First-principles data

* CdAl4Sb4S (space group R3m): hybrid DFT (HSE06) calculated least direct gap 1.34 eV
* tetragonal ordered AgIn$_{0.5}$Ga$_{0.5}$Te$_{2}$ (space group I$\bar{4}$): an optimally tuned hybrid with spin-orbit coupling calculated band gap 1.10 eV; vs experiment: AgIn0.5Ga0.5Te2 (alloy, I-42d): band gap = 1.14 eV (film, optical absorption)